Computed values

At the LDA level, RhIr2V (space group P4/mmm) shows a density of electronic states g(E) within roughly 0.2 eV on either side of the Fermi level of 0.541 states/eV per atom and a Fermi velocity averaged over the Fermi surface of 4.939 10⁵ m/s.
According to LDA, BiAl2SbTe4 (space group P2/m) (lattice fixed to that of Al2BiAsTe4) has a density of electronic states g(E) within roughly 0.2 eV on either side of the Fermi level of 0.423 states/eV per atom.
According to HSE06, Cu4Sb (space group I4/m) has an incompressibility of 104 GPa.
At the PBEsol level, La2Cd (space group Cmcm) shows an E_form of -0.20 eV per atom.
According to PBEsol, Na2InScS4 (space group P-3m1) has an E_form of -1.34 eV per atom.
At the PBEsol level, MgLuNS (space group P4/mmm) shows a min. optical phonon freq. at Γ (imag. as negative) of -220.0 1/cm.
According to PET-OMat-S (machine-learned potential), Mn3CoFe2 (space group P2/m) (remark: not the ground state) has an incompressibility of 116 GPa.
At the HSE06 level, CaSrBaAs2 (space group Cmc21) shows a calculated smallest valence-to-conduction band gap at the same k-point of 1.893 eV.
According to optB88-vdW, CaSrN4 (space group C2) has a density of electronic states g(E) within roughly 0.2 eV on either side of the Fermi level of 0.451 states/eV per atom.
Experimentally, GaS (P63/mmc) has a volume of 21.57 Å³/atom (diffraction). At the LDA level, GaS (space group R-3m) shows a mean atomic volume of 20.9 Å³ per atom.
According to PBEsol, Rb4I3BrF4 (space group Amm2) has a low-frequency dielectric constant of 9.3.
According to PET-MAD-S 1.6 (machine-learned potential), Ta3MgC (space group Pm-3m) has an incompressibility of 193 GPa.
At the PET-OMAD-S (machine-learned potential) level, InTa3 (space group Pm-3n) shows a min. optical phonon freq. at Γ (imag. as negative) of 66.46 1/cm.
According to MS-B86bl, Al2NP (space group Pmn21) (pressure: 3 GPa) has a mean atomic volume of 14.5 Å³ per atom.
At the vdW-DF3-opt1 level, zinc-blende BeTe ((110)-plane biaxial strain: -1.2%) shows an energy difference ΔE with respect to the unstrained lattice of 3.025 meV per atom and a half-trace of the in-plane stress tensor (compression negative) of -1.684 GPa.
According to LDA, GaInSb2 (space group R3m) has a density of electronic states g(E) within roughly 0.2 eV on either side of the Fermi level of 0.042 states/eV per atom.